Compound; Space group; Case; Theory; Remark; Result; observed
Sc₂KF₇; Cmmm; -; DFT (PBEsol); -; net magnetic moment μ 0.0 μ_B/atom; -
InAu(112) surface; Cmcm; -; r2SCAN+rVV10; -; surface formation energy 0.9 J/m^2; -
2% tensile-strained NiO/MnO/Ag(100) heterostructure; -; -; PBE; -; "work function W 4.13 eV; ordering energy E_order 42.2 meV; stress in the film 3.19 N/m; interfacial work of separation 0.586 J/m^2"; -
Ni₂Co₃Fe; Pmm2; -; DFT (PBE); -; calculated band gap Eg 0.0 eV; -
GaSb with Zn impurities at 10^18.87 cm⁻³, grown at 400 °C under conditions corresponding to 0.6 on a scale from anion-poor (0) to anion-rich (1); -; -; HSE (33% exact exchange) defect energies in mass action; an upper limit; log₁₀ of the charge carried by compensating defects in e per cm³ 12; -
AcAlSi; Imma; (112) surface; r2SCAN meta-GGA; -; work function φ 3.6 eV; -
NiCuBa₂N₂(100) surface; Pmmm; spin-restricted; r2SCAN meta-GGA; perhaps lowered by a distortion; surface formation energy 0.6 J/m^2; -
Pd5As; C2/m; -; r2SCAN meta-GGA; -; V/N 15 Å³ per atom; Pd5As (C2): volume = 14.81 Å³/atom (diffraction)
Mg₃Sc; Fm-3m; -; r2SCAN meta-GGA; -; V/N 22 Å³ per atom; -
Hg in Al12Ga24N36; -; -; HSE06 momentum matrix elements and transition energies; -; electron capture coefficient (radiative) 0.600 10⁻¹³ cm³/s; -
HgU2O7; R-3m; -; r2SCAN+rVV10; -; ΔHf -2.7 eV atom⁻¹; -
AlNaGe₂O₆; R3; -; r2SCAN meta-GGA; -; "calculated density 5.08 g/cm³; E_hull (compound itself excluded from the hull) 99 meV/atom; cohesive energy Ec 5.10 eV atom⁻¹"; -